DFT results

DFT (r2SCAN) predicts that the (30-2) surface of Hf3Zr2Si4 in P21/c has a surface energy of 2.07 J/m2.

hybrid DFT (HSE06) predicts that Cd2Li2O3 in R-3m has a calculated band gap of 2.45 eV.

r²SCAN+U+rVV10 gives the (101) surface of Cu3SiO4 in I-42m a surface energy of 0.96 J/m2.

DFT (r2SCAN) predicts that Sc5As4Se (010) in Immm has a work function of 3.74 eV.

r²SCAN+rVV10 predicts that tetragonal bismuthyl chloride has a volume of 18.6 Å³/atom. In the lab, it shows a volume of 18.52 Å³/atom (diffraction).

vdW-DF3-opt2 gives niobium(IV) selenide in P63/mmc a net magnetic moment of 0.00 μB/atom.

DFT (r2SCAN) gives Ni7PdSi8 in P-1 a density of 6.27 g/cm³, an energy above competing phases of 21 meV/atom, a cohesive energy of 5.09 eV/atom and a states at Fermi level of 0.27 per eV per atom.

DFT (r2SCAN) predicts that Ga3Ru in P42/mnm has a formation energy of -0.40 eV/atom.

a hybrid's calculation of manganese's light (HSE06 ΔSCF on r²SCAN+U's structure, scaled to measurement) gives zinc-blende ZnS in F-43m an energy of Mn²⁺'s emission of 2.13 eV.

DFT (r2SCAN) predicts that a dilute H dopant in tantalum mononitride in P-62m has a heat of solution of H on N's site of 1.64 eV, a heat of solution of H on N's site at saturation of 1.68 eV and a change of volume by one atom of H on N's site of -0.8 Å³.

r²SCAN+rVV10 predicts that CuPt3As8 (01-12) in R-3 has a surface energy of 1.49 J/m2.

r²SCAN+rVV10 predicts that SnHgAg2Te3S in P1 has a volume of 30.5 Å³/atom.

DFT (r2SCAN) gives a dilute Li dopant in Ti8CN2 in C2/m a heat of solution of Li of 1.98 eV, a heat of solution of Li at saturation of 1.98 eV and a change of volume by one atom of Li of -2.0 Å³.

DFT (r2SCAN) predicts that AuPd4B (20-1) in C2/c (remark: on (20−1), S next to Pd, H to Au and Pd) has an energy of H2S's fragments side by side in r2SCAN of -1.08 eV.

r²SCAN+U predicts that the neutral Va_{O} defect in VCaSiO5 in P21/c has a change of the net moment by a vacancy of 0.00 μB.

RPBE gives Ni3CoGe4 (012) in P21/m (remark: on (012), O next to Ge, H to Co) a barrier to splitting gaseous H2O in RPBE of 0.79 eV, a barrier to splitting adsorbed H2O in RPBE of 0.87 eV and a transition-state energy for splitting H2O in RPBE of 0.79 eV.

DFT (r2SCAN) gives the (100) surface of Ag16ScGa7B8S32 in I-4 (remark: perhaps lowered by a distortion) a surface energy of 0.78 J/m2.

DFT (r2SCAN) gives IrTmO4 in P21/c a density of 10.00 g/cm³ and an energy above competing phases of 13 meV/atom.

r²SCAN+rVV10 predicts that Cs2PdBi2 in Cmcm has a shear modulus of 8 GPa and a Young's modulus of 21 GPa.

r²SCAN+U predicts that double perovskite MoFeCa2O6 has a net magnetic moment of 0.40 μB/atom. Measurements on it find a saturation moment per atom of 0.37 μB (monoclinic double perovskite, ceramic, SQUID magnetometry).

r²SCANh predicts that HfCuTlSe3 in Cmcm has a calculated least direct gap of 1.31 eV, a calculated band gap with spin-orbit coupling of 1.23 eV, a density of 7.91 g/cm³ and an energy above competing phases of -15 meV/atom.

RPBE gives Ni4MgAs2 (221) in P42/mnm (slab: large) an adsorption energy of H by RPBE of -0.48 eV, an adsorption energy of CH3 by RPBE of 0.87 eV and an adsorption energy of H less that of CH3 by RPBE of -1.35 eV.

DFT (r2SCAN) gives Gd2BaSi3O10 in P21/m a density of 5.20 g/cm³, an energy above competing phases of 4 meV/atom and a cohesive energy of 6.67 eV/atom.

DFT (r2SCAN) gives Zr3C2N (10-12) in P-3m1 an adsorption energy of whole H2O in r2SCAN of -0.75 eV.

hybrid DFT (HSE06) predicts that HgCu2SiTe2Se2 in C2 has a calculated least direct gap of 0.84 eV.

the study of adsorption in BEEF-vdW (on RPBE's structures) gives CuPd6Te (001) in C2/m a spread of the adsorption energy of C over BEEF-vdW's ensemble of 0.40 eV, a spread of the adsorption energy of CH3 over BEEF-vdW's ensemble of 0.19 eV and a spread of the adsorption energy of C less that of CH3 over BEEF-vdW's ensemble of 0.43 eV.

r²SCAN+rVV10 predicts that strontium yttrate in Fd-3m (non-spin-polarized) has a volume of 16.6 Å³/atom. As measured, SrY2O4 (Pnma) has a volume of 14.58 Å³/atom (diffraction).

DFT (r2SCAN) gives W4Gd2O15 in P21/c (remark: the magnetic order is undecided) a net magnetic moment of 0.00 μB/atom.

DFT (r2SCAN) gives InTm3N (110) in Pm-3m a surface energy of 1.56 J/m2.

DFT (r2SCAN) gives orthorhombic zinc germanium dinitride in Pna21 (non-spin-polarized) a density of 6.07 g/cm³ and a cohesive energy of 4.07 eV/atom.

hybrid DFT (HSE06) gives CaB2C6 in Fmm2 a calculated band gap of 1.04 eV.

r²SCAN+rVV10 predicts that Ge5As2Te8 in C2 has a calculated band gap of 0.28 eV.